{"formula": "Y2Si3O3N4", "sg": "P-421m, No. 113", "xc": "an estimate of Ce³⁺'s light (PBEsol ΔSCF and a learned potential's force constants, scaled to measurement)", "estimated Ce³⁺ 5d→4f emission energy [eV]": 2.64}
{"formula": "C5A3 (Ca5Al6O14)", "xc": "an estimate of Ce³⁺'s light (r2SCAN+U ΔSCF and a learned potential's force constants, scaled to measurement)", "estimated Ce³⁺ 5d→4f emission energy [eV]": 3.11}
{"formula": "ternesite (Ca5Si2O8(SO4))", "xc": "an estimate of Ce³⁺'s light (r2SCAN+U ΔSCF and a learned potential's force constants, scaled to measurement)", "estimated Ce³⁺ 5d→4f emission energy [eV]": 3.29}
{"formula": "calcite (CaCO3)", "xc": "an estimate of Ce³⁺'s light (PBEsol ΔSCF and a learned potential's force constants, scaled to measurement)", "estimated Ce³⁺ 5d→4f emission energy [eV]": 3.52}
{"formula": "RbLuO2", "sg": "R-3m, No. 166", "xc": "an estimate of Ce³⁺'s light (PBEsol ΔSCF and a learned potential's force constants, scaled to measurement)", "estimated Ce³⁺ 5d→4f emission energy [eV]": 1.99}
{"formula": "La9Al5S21", "sg": "R3, No. 146", "xc": "an estimate of Ce³⁺'s light (r2SCAN+U ΔSCF and a learned potential's force constants, scaled to measurement)", "estimated Ce³⁺ 5d→4f emission energy [eV]": 2.58}
{"formula": "Gd2SCl4", "sg": "C2/c, No. 15", "xc": "an estimate of Ce³⁺'s light (PBEsol ΔSCF and a learned potential's force constants, scaled to measurement)", "estimated Ce³⁺ 5d→4f emission energy [eV]": 3.36}
{"formula": "SrAl2O4", "sg": "R-3m, No. 166", "xc": "an estimate of Ce³⁺'s light (r2SCAN+U ΔSCF and a learned potential's force constants, scaled to measurement)", "estimated Ce³⁺ 5d→4f emission energy [eV]": 1.88}
{"formula": "Sr2CaAlO4F", "sg": "Ima2, No. 46", "xc": "an estimate of Ce³⁺'s light (r2SCAN+U ΔSCF and a learned potential's force constants, scaled to measurement)", "estimated Ce³⁺ 5d→4f emission energy [eV]": 3.14}
{"formula": "Ba2Zn2(PO4)2(SeO3)", "sg": "P21/c", "xc": "an estimate of Ce³⁺'s light (r2SCAN+U ΔSCF and a learned potential's force constants, scaled to measurement)", "estimated Ce³⁺ 5d→4f emission energy [eV]": 3.92}
{"formula": "Ba2LuSbO6", "sg": "Fm-3m", "xc": "an estimate of Ce³⁺'s light (PBEsol ΔSCF and a learned potential's force constants, scaled to measurement)", "estimated Ce³⁺ 5d→4f emission energy [eV]": 3.04}
{"formula": "Sr8Ga16S31", "sg": "P1, No. 1", "xc": "an estimate of Ce³⁺'s light (PBEsol ΔSCF and a learned potential's force constants, scaled to measurement)", "estimated Ce³⁺ 5d→4f emission energy [eV]": 2.76}